DFT results

Ac2ZnPb (Fm-3m)
functional: DFT (LDA)
density of states within about 0.2 eV of the Fermi level: 0.955 states/eV per atom
mean Fermi velocity: 3.502 10⁵ m/s

Y2AlSi2 (Immm), -0.75% biaxial strain in the (001) plane
functional: DFT-PBE
density of states within about 0.2 eV of the Fermi level: 0.459 states/eV per atom

Cd2Sn2S3Se (Cm)
functional: DFT-PBEsol
volume: 22.4 Å³/atom

AuCuSn8 (C222), -3.6% biaxial strain in the (100) plane, other dimensions held
functional: SevenNet-l3i5 (machine-learned potential)
energy relative to the unstrained cell: 24.67 meV/atom
mean in-plane stress, positive in tension: -4.758 GPa

Ga4As3P (P-43m)
functional: GFN1-xTB (tight binding)
remark: without LO-TO splitting
highest zone-center phonon frequency: 288 cm-1

YSc2InN4 (R3m), +1.5% biaxial strain in the (0001) plane
functional: DFT-r2SCAN
calculated band gap: 1.18 eV

wurtzite ZnO (P63mc)
functional: DFT-PBEsol
volume: 11.8 Å³/atom
measured: volume = 11.90 Å³/atom (293 K, diffraction)

CdZn5S6 (P3m1), +2% biaxial strain in the (0001) plane
functional: DFT-PBE
mean electron effective mass: 0.16 m_e

ZnGeAs2 (Pna21)
functional: DFT-PBE
volume: 23.5 Å³/atom
measured: ZnGeAs2 (I-42d): volume = 22.40 Å³/atom (diffraction)

Cd3SeTe2 (C2/m)
functional: DFT-r2SCAN
formation energy: -0.46 eV/atom

HfGe3Si2N8 (C2)
functional: PET-MAD-S 1.6 (machine-learned potential)
shear modulus (Hill average): 90.61 GPa
Young's modulus (Hill average): 231.9 GPa

PtIrSi2 (Pm)
functional: DFT-r2SCAN
formation energy: -0.78 eV/atom

Ge7Si (Pmn21)
functional: DFT-r2SCAN
transverse speed of sound in a polycrystal: 3.404 km/s
elastic Debye temperature: 396.6 K

Ru2PtNi (Cmmm)
functional: DFT-PBEsol
remark: doubtful: it includes the strain energy of another functional's geometry
formation energy: 0.17 eV/atom

SiGe (P63/mmc)
functional: r2SCAN+rVV10
remark: doubtful: it includes the strain energy of another functional's geometry
energy relative to the Cm structure: 435.1 meV/atom

GaAlN2 (Pmc21)
functional: CHGNet 0.3.0 (machine-learned potential)
volume: 11.1 Å³/atom